crystal & space group & system & method & remark & result & lab value \\
\hline
PbGeSi14 & P-42m & - & MACE-MPA-0 (machine-learned potential) & - & elastic constant C44 49.53 GPa & - \\
RhCuAl2 & Fm-3m & - & PBE & - & elastic constant C44 95.41 GPa; Poisson's ratio (Hill average) 0.356 & - \\
GaInS2 & P6_3mc, hexagonal & - & SevenNet-l3i5+D3(BJ) (machine-learned potential) & - & elastic constant C44 6.62 GPa & - \\
alpha-cristobalite-like CO2 & P4_12_12, tetragonal & - & PBE & - & elastic constant C44 187.8 GPa; Poisson's ratio (Hill average) 0.108; longitudinal speed of sound in a polycrystal 9.900 km/s; transverse speed of sound in a polycrystal 6.562 km/s; elastic Debye temperature 1078 K & CO2 (Pa-3): Poisson's ratio = 0.26 (80 K), longitudinal speed of sound = 2.9 km/s (80 K, sound velocity measurement by Yamashita and Kato), transverse speed of sound = 1.65 km/s (80 K, sound velocity measurement by Yamashita and Kato); CO2 (solid, Pa-3): Debye temperature = 140 K (calorimetric, from low-temperature heat capacity) \\
SnLi8O6 & P6_3cm, hexagonal & - & rigid-ion Morse (force field) & - & elastic constant C44 26.18 GPa; Poisson's ratio (Hill average) 0.402; longitudinal speed of sound in a polycrystal 6.640 km/s; transverse speed of sound in a polycrystal 2.686 km/s; elastic Debye temperature 418.9 K & - \\
Al3NPAs & P3m1, trigonal & - & r²SCAN & - & elastic constant C44 45.06 GPa; Poisson's ratio (Hill average) 0.301; Vickers hardness (empirical estimate) 6.910 GPa; longitudinal speed of sound in a polycrystal 7.133 km/s; transverse speed of sound in a polycrystal 3.803 km/s; elastic Debye temperature 486.6 K & - \\
CsI & P63/mmc & at 1 GPa & PET-MAD-S 1.6 (machine-learned potential) & - & elastic constant C44 11.28 GPa & - \\
trigonal Te & P3_121, trigonal & - & PET-OMat-S+D3(BJ) (machine-learned potential) & - & elastic constant C44 36.49 GPa; Poisson's ratio (Hill average) 0.336; longitudinal speed of sound in a polycrystal 2.791 km/s; transverse speed of sound in a polycrystal 1.388 km/s; elastic Debye temperature 145.0 K & C44 = 31.4 GPa (trigonal, single crystal), Poisson's ratio = 0.33 (hexagonal), longitudinal speed of sound = 2610 m/s, transverse speed of sound = 1.41 km/s (polycrystal, 98% dense, ultrasonic pulse-echo), Debye temperature = 152 K (calorimetric) \\
PbGeBi2 & R3m & - & PET-MAD-S 1.6 (machine-learned potential) & doubtful: it relaxed to a cell whose proportions differ from the given one's by over 8% & elastic constant C44 4.05 GPa & - \\
AlTlTe2 & I4/mcm, tetragonal & - & PET-OMAD-S (machine-learned potential) & - & elastic constant C44 16.23 GPa; Poisson's ratio (Hill average) 0.249; longitudinal speed of sound in a polycrystal 2.644 km/s; transverse speed of sound in a polycrystal 1.528 km/s; elastic Debye temperature 162.9 K & - \\
Zr2NO & R-3m, rhombohedral & - & SevenNet-l3i5 (machine-learned potential) & - & elastic constant C44 87.08 GPa & - \\
Co6MoTa & P4/mmm, tetragonal & - & PET-OMat-S (machine-learned potential) & - & elastic constant C44 161.8 GPa; Poisson's ratio (Hill average) 0.270; longitudinal speed of sound in a polycrystal 5.858 km/s; transverse speed of sound in a polycrystal 3.288 km/s; elastic Debye temperature 479.1 K & - \\
V5W2N7 & P-6m2, hexagonal & - & PET-OMat-S (machine-learned potential) & - & elastic constant C44 189.2 GPa; Poisson's ratio (Hill average) 0.234; longitudinal speed of sound in a polycrystal 8.310 km/s; transverse speed of sound in a polycrystal 4.894 km/s; elastic Debye temperature 771.7 K & - \\
hcp Fe & P63/mmc & - & EAM (force field) & - & elastic constant C44 29.86 GPa & - \\
In2ScLaO6 & P-6m2 & - & MACE-MPA-0 (machine-learned potential) & - & elastic constant C44 27.19 GPa; Poisson's ratio (Hill average) 0.434 & - \\
Zn4SeTe3 & R3m, rhombohedral & - & PET-MAD-S 1.6+D3(BJ) (machine-learned potential) & - & elastic constant C44 22.61 GPa & - \\
PbAlRh4Zr2 & R-3m, rhombohedral & - & PET-OMAD-S (machine-learned potential) & - & elastic constant C44 20.11 GPa; Poisson's ratio (Hill average) 0.417; longitudinal speed of sound in a polycrystal 4.291 km/s; transverse speed of sound in a polycrystal 1.623 km/s; elastic Debye temperature 215.5 K & - \\
PtCo3GeSi3 & R3, rhombohedral & - & SevenNet-l3i5 (machine-learned potential) & - & elastic constant C44 42.58 GPa & - \\
Cd2STe & R3m, rhombohedral & - & PBE & doubtful & elastic constant C44 11.80 GPa; Poisson's ratio (Hill average) 0.348; longitudinal speed of sound in a polycrystal 3.415 km/s; transverse speed of sound in a polycrystal 1.649 km/s; elastic Debye temperature 174.8 K & - \\
GeSi & Fm-3m, cubic & - & LDA & - & elastic constant C44 17.32 GPa; Poisson's ratio (Hill average) 0.344; longitudinal speed of sound in a polycrystal 5.282 km/s; transverse speed of sound in a polycrystal 2.573 km/s; elastic Debye temperature 334.7 K & - \\
Ag2LiCl6 & P321, trigonal & - & SevenNet-0 (machine-learned potential) & - & elastic constant C44 4.82 GPa; Poisson's ratio (Hill average) 0.408; longitudinal speed of sound in a polycrystal 2.794 km/s; transverse speed of sound in a polycrystal 1.103 km/s; elastic Debye temperature 128.8 K & - \\
MnSrSO2 & P4/mmm, tetragonal & - & PET-OMat-S (machine-learned potential) & not the ground state & elastic constant C44 18.69 GPa; Poisson's ratio (Hill average) 0.289; longitudinal speed of sound in a polycrystal 5.400 km/s; transverse speed of sound in a polycrystal 2.940 km/s; elastic Debye temperature 391.3 K & - \\
Al2NP & P3m1, trigonal & - & MACE-MPA-0+D3(BJ) (machine-learned potential) & - & elastic constant C44 39.02 GPa; Poisson's ratio (Hill average) 0.339; Vickers hardness (empirical estimate) 6.757 GPa; longitudinal speed of sound in a polycrystal 8.137 km/s; transverse speed of sound in a polycrystal 4.019 km/s; elastic Debye temperature 546.8 K & - \\
AlNbN2 & R-3m & - & MACE-MPA-0 (machine-learned potential) & - & elastic constant C44 149.0 GPa; Poisson's ratio (Hill average) 0.258; longitudinal speed of sound in a polycrystal 8.616 km/s; transverse speed of sound in a polycrystal 4.921 km/s; elastic Debye temperature 762.3 K & - \\
SnAuAg & I4mm, tetragonal & - & MACE-MPA-0 (machine-learned potential) & - & elastic constant C44 13.48 GPa; Poisson's ratio (Hill average) 0.427 & - \\
t-ZrO2 & - & - & PET-OMAD-S+D3(BJ) (machine-learned potential) & - & elastic constant C44 52.04 GPa; Poisson's ratio (Hill average) 0.294; longitudinal speed of sound in a polycrystal 7.071 km/s; transverse speed of sound in a polycrystal 3.818 km/s; elastic Debye temperature 572.9 K & Poisson's ratio = 0.31 (298 K, partially stabilised with 3 mol% Y2O3); ZrO2 (phase not stated): longitudinal speed of sound = 7020 m/s (ceramic, sample density 5.70 g/cm3), transverse speed of sound = 3660 m/s, or 3.66 km/s (ceramic, sample density 5.70 g/cm3) \\
A-type Y2O3 & P-3m1, trigonal & - & PET-OMat-S+D3(BJ) (machine-learned potential) & - & elastic constant C44 80.52 GPa & - \\
CoMnTe2 & P-3m1, trigonal & - & PET-OMat-S (machine-learned potential) & - & elastic constant C44 35.38 GPa; Poisson's ratio (Hill average) 0.256; longitudinal speed of sound in a polycrystal 3.424 km/s; transverse speed of sound in a polycrystal 1.962 km/s; elastic Debye temperature 239.3 K & - \\
Fe3Mg3As4 & P-43m, cubic & - & PET-OMat-S (machine-learned potential) & not the ground state & elastic constant C44 26.10 GPa & - \\
Au & Fm-3m & - & PBE & - & elastic constant C44 40.60 GPa; Poisson's ratio (Hill average) 0.433; longitudinal speed of sound in a polycrystal 3.041 km/s; transverse speed of sound in a polycrystal 1.042 km/s; elastic Debye temperature 134.2 K & C44 = 42 GPa (fcc, 298 K), Poisson's ratio = 0.41 (293 K), longitudinal speed of sound = 3.25 km/s (polycrystal), transverse speed of sound = 1.2 km/s (polycrystal, 295 K), Debye temperature = 165 K (fcc) \\
Co3Ag2 & R-3m, rhombohedral & - & EAM (force field) & - & elastic constant C44 44.36 GPa; Poisson's ratio (Hill average) 0.348; longitudinal speed of sound in a polycrystal 4.707 km/s; transverse speed of sound in a polycrystal 2.271 km/s; elastic Debye temperature 317.6 K & - \\
SiSn & P6_3mc, hexagonal & - & GFN1-xTB (tight binding) & - & elastic constant C44 18.21 GPa; Poisson's ratio (Hill average) 0.349; Vickers hardness (empirical estimate) 3.232 GPa; longitudinal speed of sound in a polycrystal 4.560 km/s; transverse speed of sound in a polycrystal 2.198 km/s; elastic Debye temperature 243.7 K & - \\